Calculated properties

## cubic Fe3Ge (Pm-3m, cubic)
r²SCAN results
remark: doubtful; without LO-TO splitting
highest zone-center phonon: 297 cm-1

## tetragonal MnFe (P4/mmm, tetragonal), -1.5% biaxial strain in the (100) plane
LDA results
remark: doubtful; without LO-TO splitting
highest zone-center phonon: 208 cm-1

## wurtzite GaAs (P63mc), +0.75% biaxial strain in the (0001) plane
PET-OMAD-S (machine-learned potential) results
remark: without LO-TO splitting
highest zone-center phonon: 250 cm-1
observed: GaAs (P63mc): highest zone-centre phonon = 267 cm⁻¹ (nanostructure, Raman scattering at room temperature)

## cubic KSbP2 (Fd-3m, cubic)
SevenNet-l3i5 (machine-learned potential) results
remark: without LO-TO splitting
highest zone-center phonon: 337 cm-1

## tetragonal Hg2SSe (P-4m2, tetragonal)
revPBE results
remark: without LO-TO splitting
highest zone-center phonon: 211 cm-1

## tetragonal RuAg (P4/mmm, tetragonal)
PBE results
remark: without LO-TO splitting
highest zone-center phonon: 197 cm-1

## 3C-SiC (F-43m), +0.5% biaxial strain in the (001) plane
PBEsol results
remark: without LO-TO splitting
highest zone-center phonon: 781 cm-1
observed: unstrained SiC (3C (zinc blende), F-43m): highest zone-centre phonon = 797.5 cm⁻¹ (292 K, FTIR reflectance)

## manganese bromide, 2D sheet
PBE results
remark: without LO-TO splitting
highest zone-center phonon: 220 cm-1

## tetragonal HfZrSi2O8 (I-4m2, tetragonal)
PBE results
remark: without LO-TO splitting
highest zone-center phonon: 979 cm-1
observed: HfZrSi2O8 (alloy, I41/amd): highest zone-centre phonon = 1014 cm⁻¹ (Raman spectroscopy)

## Ca4PNbS8 (C2/m)
PBE results
remark: without LO-TO splitting
highest zone-center phonon: 387 cm-1

## hexagonal TaNbC2 (P-6m2, hexagonal)
SevenNet-l3i5 (machine-learned potential) results
remark: without LO-TO splitting
highest zone-center phonon: 636 cm-1

## trigonal Mn5HgTe6 (P3m1, trigonal)
MACE-MPA-0 (machine-learned potential) results
remark: without LO-TO splitting
highest zone-center phonon: 171 cm-1